Crystal & Space group & System & Theory & Volume [Å³ per atom] & lab value \\
\hline
MnFe3 & Pmm2 & -1.6% biaxial strain in the (010) plane & r2SCAN & 9.7 & - \\
ordered AlP0.2As0.8 & I-4 & - & PBEsol & 22.4 & - \\
BeSnCTe & I212121 & under an applied pressure of 4.5 GPa & PBEsol & 18.1 & - \\
2H-WSe2 & P63/mmc & at 1 GPa & PBE+D3(BJ) & 19.5 & WSe2 (P63/mmc) at ambient pressure: volume = 20.26 Å³/atom (diffraction) \\
Zr2CN & Pm & - & PET-MAD-S 1.6 (machine-learned potential) & 12.5 & - \\
ordered InP0.4Sb0.6 & I-4m2 & - & LDA & 30.2 & - \\
B2 NiGa & Pm-3m & - & PBEsol & 11.9 & volume = 12.09 Å³/atom (diffraction) \\
KTe2Se6 & R-3m & - & LDA & 32.2 & - \\
Be2TaScGa2 & P-3m1 & under an applied pressure of 4 GPa & PBEsol & 13.8 & - \\
ScNbO4 & P-4m2 & - & MACE-MPA-0+D3(BJ) (machine-learned potential) & 10.6 & - \\
Pb3Sn2ZnS6 & P4mm & - & PBEsol & 23.8 & - \\
Ca2Cd2O3S & P4/mmm & - & PBEsol & 15.5 & - \\